La2FeCoSi2 (P-4m2, no. 115) was studied in LAK (remark: doubtful: it includes the strain energy of another functional's geometry), where its E_form equals -0.37 eV/atom.
Sr2MnFe2O6 (C2/m, no. 12) was studied in PBE+U, where its cell volume per atom equals 14.2 Å3/atom.
Within PBEsol+D3, H12CuGeN2O6 (P-1, no. 2) is found to have a net magnetic moment μ of 0.05 μB/atom.
Within DFT (PBEsol), Pb2ZrTiO6 (P4/mmm) (on the lattice of Ba2ZrTiO6) is found to have an avg. NN distance r_NN of 2.172 Å and a mean bond length between the Pb site and its 12 nearest neighbours of 2.883 Å.
A 2D form of GaS (in-plane strain: +1.2%, biaxial) was studied in WC, where its electron affinity χ equals 3.80 eV.
Within PET-OMat-S (machine-learned potential), ZnRuP2 (R3m, no. 160) (+0.8% (0001) biaxial strain) is found to have a strain energy of 0.858 meV per atom and an average in-plane normal stress (+ tensile, − compressive) of 0.846 GPa.
Within DFT (PBE), ordered WSe0.25S1.75 (Cm, no. 8) (-1.2% (100) biaxial strain) (remark: doubtful) is found to have a m_e* of 0.46 m_0.
A sheet of ReSSe was studied in DFT (PBE), where its average DOS within approximately ±0.2 eV of the Fermi level equals 0.775 states/eV per atom and its in-plane ⟨Y_2D⟩ equals 79.13 N/m.
MgCdZnO3 (Cm, no. 8) was studied in HSE06@PBE, where its calculated electronic band gap equals 2.25 eV.
Within optB86b-vdW, m-HfO2 is found to have a calculated minimum direct band gap of 4.050 eV. In the lab, it shows a smallest direct gap of 5.61 eV (monoclinic, powder, 300 K, diffuse reflectance).
Within DFT (PBE), Fe (I4/mmm) (+1.6% uniaxial strain along [100]) is found to have an average DOS within approximately ±0.4 eV of the Fermi level of 1.342 states/eV per atom, a largest on-site spin moment of 1.571 μB, a strain energy of 4.164 meV per atom and a uniaxial stress σ (positive in tension) of 7.597 GPa. Measurements on unstrained Fe (fcc, Fm-3m) find an ordered moment of 0.7 μB (for Fe, metastable fcc phase).
Within MACE-MPA-0 (machine-learned potential), cubic TiC (-1% uniaxial strain parallel to [001]) (remark: without LO-TO splitting) is found to have a highest-frequency Γ mode without LO–TO splitting of 487 cm-1.
Within DFT (PBE), NbW2Mo (Pm, no. 6) is found to have a B_0 of 259 GPa.
Within PET-OMAD-S (machine-learned potential), a 2D form of CaI2 is found to have an in-plane ⟨Y_2D⟩ of 15.13 N/m.
Within DFT (PBE), GaAuH2O4 (Pm, no. 6) is found to have an E_form of -0.81 eV/atom.
Within DFT (r2SCAN), LiScSe2 (Imma) is found to have an E_form of -1.81 eV/atom.
Within PBE+D3(BJ), In3P2As (I-4m2, no. 119) is found to have a B_0 of 62 GPa.
Within PET-OMAD-S (machine-learned potential), ordered Zr0.5Ti0.5Si (Pmmn, no. 59) is found to have an E_form of -0.63 eV/atom.
face-centered tetragonal In (+2.4% (001) biaxial strain) was studied in PBE+D3(BJ), where its average DOS within approximately ±0.2 eV of the Fermi level equals 0.462 states/eV per atom, its ⟨v_F⟩ equals 14.60 10⁵ m/s and its average in-plane normal stress (+ tensile, − compressive) equals 1.055 GPa.
Within DFT (PBEsol), ordered Hg0.5Zn0.5S (P3m1, no. 156) (uniaxially strained by +2% along [11-20], zero transverse strain) is found to have a calculated minimum direct band gap of 0.155 eV.
TiPd5 (F-43m, no. 216) was studied in EAM (force field), where its isotropic shear modulus μ (Hill approximation) equals 44.27 GPa, its E_VRH equals 121.8 GPa, its elastic modulus C11 equals 207.0 GPa, its elastic modulus C12 equals 140.3 GPa and its elastic modulus C44 equals 53.52 GPa.
YPbPI2 (P-6m2, no. 187) (6 GPa) was studied in PBE+D3(BJ) (remark: without LO-TO splitting), where its highest-frequency Γ mode without LO–TO splitting equals 415 cm-1.
ordered KCl0.8I0.2 (R-3m, no. 166) was studied in vdW-DF-cx, where its cell volume per atom equals 33.7 Å3/atom.
Ta2WGe6 (C222) was studied in DFT (r2SCAN), where its calculated electronic band gap equals 0.00 eV.